DFT results

Calculations on the (10-17) surface of Ta2Cr2C3 (space group R-3m) with r2SCAN yield a surface energy σ of 1.76 J m-2.
With r2SCAN, we obtain for a (111) slab of MoZn₃ (space group Pm3̄m, #221) a vacuum work function of 4.56 eV.
Calculations on PtAsP (space group P2₁3, #198) with G0W0 with spin-orbit coupling yield a theoretical band-gap energy of 1.12 eV.
Calculations on a (001) slab of D8m W₅Si₃ with r2SCAN yield a surface energy σ of 2.43 J m-2.
Calculations on PrAgSb₂ (space group P4/nmm, #129) with r2SCAN yield a density of 7.79 g/cm^3 and a D(E_F) of 0.18 per eV per atom.
Calculations on LiAlO2 (space group P41212) with HSE06 yield a theoretical band-gap energy of 6.55 eV.
Calculations on K₂Cu₂ThS₄ (space group C2/m, #12) with r2SCAN yield a density of 4.50 g/cm^3, an energy relative to the most stable decomposition products of 1 meV atom⁻¹ and a cohesive energy of 4.45 eV/atom.
Calculations on Sc₂Al₃ (space group Fdd2, #43) with r2SCAN, from the Fermi surface yield an average Drude plasma frequency of 3.18 eV.
Calculations on Fe2Co3 (space group I4/mmm) (pH: 7) with a Pourbaix diagram (r2SCAN, with tabulated energies of ions and oxides) yield a thermodynamic driving force for aqueous decomposition at pH 7 and a potential of 1.23 V of 3.03 eV/atom, an atomic fraction lost to dissolution or gas evolution at pH 7 and 1.23 V (excluding O and H) of 0.00 % and a volume of O-bearing solid corrosion products normalized to the volume of material consumed (pH 7, 1.23 V) of 2.5.
Calculations on Sc₃TaRu₄ (space group I4/mmm, #139) with the bands' velocities (r2SCAN, with PBEsol's spin-orbit correction) yield a Drude plasma frequency calculated with r2SCAN of 5.67 eV.
With HSEsol, we obtain for In4Se3 (space group Pnnm) a net magnetization of 0.00 μB/atom.
Calculations on Co3N (space group P6322) with r2SCAN yield a bulk modulus K of 203 GPa.
With r2SCAN, we obtain for MnFe₂Ga₃ (space group P4/mmm, #123) a bulk modulus K of 124 GPa.
With r2SCAN with the coupling to phonons, we obtain for NbCuSi (space group P4/nmm) a r2SCAN electronic specific heat coefficient γ, including any spin-orbit correction of 1.12 mJ/(mol K²).
Calculations on a (102) slab of Sr₂NbO₄ (space group I4/mmm, #139) with r2SCAN yield a surface energy σ of 0.94 J m-2.
Calculations on LuGaO₃ (space group P6₃cm, #185) with r2SCAN, of the electrons alone, at long wavelengths yield a birefringence of 0.008 and a n of 1.992.
Calculations on NpTi₂O₆ (space group C2/m, #12) (gap: HSE06, wavelength: 193, period: 100, width: 30, height: 150) with an index that was given by hand (remark: with an index that was given by hand) yield a polarization extinction ratio (PER) of the wire grid at 193 nm of 41.4 dB, a pass-axis transmittance of the wire grid at 193 nm of 27 %, a n_film(193 nm) of 2.26 and a 193 nm k value of the film of 1.27.
Calculations on GaOF (space group Pmn21) with r2SCAN yield a shear modulus μ of 45 GPa and a tensile modulus of 123 GPa.
Calculations on Sc₅OsZn₄ (space group P4/mmm, #123) with r2SCAN yield a theoretical band-gap energy of 0.00 eV.
Calculations on Ta₄Nb₄Ru (space group R3, #146) with r2SCAN+rVV10 yield an E_form of -0.13 eV/atom.
With r2SCAN, we obtain for Nb3B4 (space group Immm) an E_form of -0.84 eV/atom.
With r2SCAN, intrinsic part, bands filled at 300 K, we obtain for LiPdTl₄ (space group I4/mcm, #140) a σ_SH (r2SCAN, spin ∥ spin current) of 548 ħ/e S/cm and a σ_SH (r2SCAN) of -9 ħ/e S/cm.
With r2SCAN, we obtain for BaPdGe₂ (space group Cmcm, #63) a density of 6.86 g/cm^3, an energy relative to the most stable decomposition products of 39 meV atom⁻¹, a cohesive energy of 4.12 eV/atom and a D(E_F) of 0.57 per eV per atom.
With r2SCAN+rVV10, we obtain for AsSe₂ (space group C2, #5) a volume per atom of 26.5 Å^3/atom.
Calculations on Rb₂Bi₄Se₇ (space group P2₁/m, #11) with HSE06 yield a theoretical minimum vertical gap between the valence and conduction bands of 1.19 eV.
With r2SCAN, we obtain for Sc2Hf3Ge4 (space group Pnma) a frequency of the lowest-lying optical mode of 38 cm⁻¹, a maximum phonon frequency ω_max at the Gamma point (no NAC) of 246 cm⁻¹ and a vibrational frequency of scandium moving in phase with its own copies of 188.3 cm⁻¹.
With r2SCAN+rVV10, we obtain for LiAlSnSe₄ (space group I4̄, #82) a net magnetization of 0.00 μB/atom.
Calculations on double perovskite Ca₂InSbO₆ with r2SCAN yield an E_form of -2.44 eV/atom.
Calculations on SrAg₄Ge₂ (space group Cmmm, #65) with r2SCAN yield a volume per atom of 20.4 Å^3/atom.
Calculations on Na₂AgP (space group Cmcm, #63) with r2SCAN yield a net magnetization of 0.00 μB/atom.
Calculations on GeSb₄Se₄ (space group P3̄m1, #164) with HSE06 yield a volume per atom of 29.6 Å^3/atom.
Calculations on γ-Nb₄N₃ with r2SCAN yield a theoretical band-gap energy of 0.00 eV. Measurements on NbN0.75 (alloy) find a band gap of 0 eV (metallic, no gap).